Simulation summary

HSE06@PBE run on ZrSSe [P3m1], on the lattice of SnSSe finished: calculated band gap = 1.5 eV [measured: unstrained ZrSSe (alloy, P-3m1): band gap 1.32 eV (optical absorption)]